DFT results

1. Na2NiO2 [Immm]: r2SCAN calculated band gap 1.25 eV
2. C4Ge2Si3Sn3 [P3m1], -1% uniaxial strain along [1-100]: rev-vdW-DF2 average lateral strain 0.256 %
3. Ge2MgO3 [P4mm]: r2SCAN calculated band gap 1.30 eV
4. tetragonal silicon disulfide [I-42d]: optB88-vdW volume 21.8 Å3/atom; vs measured: volume 21.34 Å³/atom (diffraction)
5. HfZrO4 (HZO) [Pc], +1.6% uniaxial strain along [010]: PBEsol d_max from Hf to its first coordination shell 2.248 Å, average lateral strain -0.416 %
6. zirconium hafnium tantalum germanide (Zr2HfTaGe4) [Pmmm], -1% biaxial strain in the (010) plane: PBE d_max from Zr to its first coordination shell 2.714 Å, εzz (z normal to the (010) plane) 0.766 %
7. GeO8Si3 [Immm], +1.5% biaxial strain in the (001) plane: rigid-ion Morse (force field) volume 8.8 Å3/atom
8. PdCo4Si10 [I4/mmm]: PBE volume 13.4 Å3/atom
9. titanium vanadium oxide (TiVO4) [I-4m2]: LDA calculated band gap 0.00 eV
10. gamma-molybdenum monocarbide [P-6m2], +1.5% shear strain between [1-100] and [11-20]: LDA DOS near EF (about ±0.2 eV) 0.214 states/eV per atom, Fermi-surface average of vF 5.589 10⁵ m/s
11. CoNiSi2P2 [R3m]: MACE-MPA-0 (machine-learned potential) formation energy per atom -0.29 eV per atom
12. wolframite nickel tungstate, +2% uniaxial strain along [100]: BLYP (remark: not the ground state) calculated band gap 0.62 eV; vs measured: NiWO4 (P2/c): optical gap 3.0 eV (from a Tauc plot that assumes an indirect gap, at room temperature, by optical absorption, on a platelet of compacted powder)